Calculated properties

| Crystal | Space group | System | Method | Remark | Result | measured |
|---|---|---|---|---|---|---|
| TaInS2 | P-6m2 | +2.4% uniaxial strain along [0001] | PET-OMAD-S (machine-learned potential) | - | average volume per atom 20.6 Å³ per atom | - |
| BeLiVO$_4$ | I$\bar{4}$, No. 82 | - | PBEsol+DMFT | - | maximum dynamically screened moment of a d shell in the paramagnetic state 0.000 Bohr magnetons; instantaneous d-shell moment (maximum over sites) 1.463 Bohr magnetons | - |
| β-lutetium pyrosilicate | - | at p = 16 GPa | PBE0-1/3 | - | average volume per atom 11.4 Å³ per atom | Lu2Si2O7 (C2/m) at ambient pressure: volume = 12.51 Å³/atom (293 K, diffraction) |
| Ti4Fe | I4/m | - | EAM (force field) | - | Hill-averaged shear modulus G$_H$ 27.19 GPa; VRH-averaged elastic modulus E 75.74 GPa; C$_{11}$ 172.7 GPa; C$_{12}$ 63.30 GPa; C$_{13}$ 115.0 GPa; C$_{33}$ 132.7 GPa | - |
| Ba5Se4Te | Immm | - | r2SCAN | - | static dielectric constant 12.7 | - |
| CaRh$_2$O$_6$ | P$\bar{3}$1m, No. 162 | - | HSE06 | doubtful; without LO-TO splitting | highest-frequency Γ mode without LO–TO splitting 894 cm-1 | - |
| NaKTa$_2$S$_4$ | P$\bar{3}$m1, No. 164 | - | HSE06 | - | calculated band gap 1.20 eV | - |
| Sn5Ge3Si2 | R3m | - | HSE06 | - | heat of formation 0.16 eV/atom | - |
| NbW$_4$TiC$_6$ | P$\bar{6}$m2, No. 187 | - | PBEsol | - | average volume per atom 10.5 Å³ per atom | - |
| Zr$_2$Ru$_3$In | P4/mmm, No. 123 | in the unit cell of Ta$_2$Ru$_3$In | LDA | - | DOS within ~0.2 eV of E$_F$ 0.368 states/eV per atom | - |
| LiNbO3-type lithium tantalate | - | uniaxial [0001] strain of +1.5% | MS1 | - | strain-induced change in total energy 1.569 meV atom⁻¹; uniaxial stress (tension positive) 3.447 GPa | - |
| Sc$_3$RuPt$_2$ | P4/mmm, No. 123 | - | PET-OMat-S (machine-learned potential) | - | min. optical phonon freq. at Γ (imag. as negative) 73.87 cm-1 | - |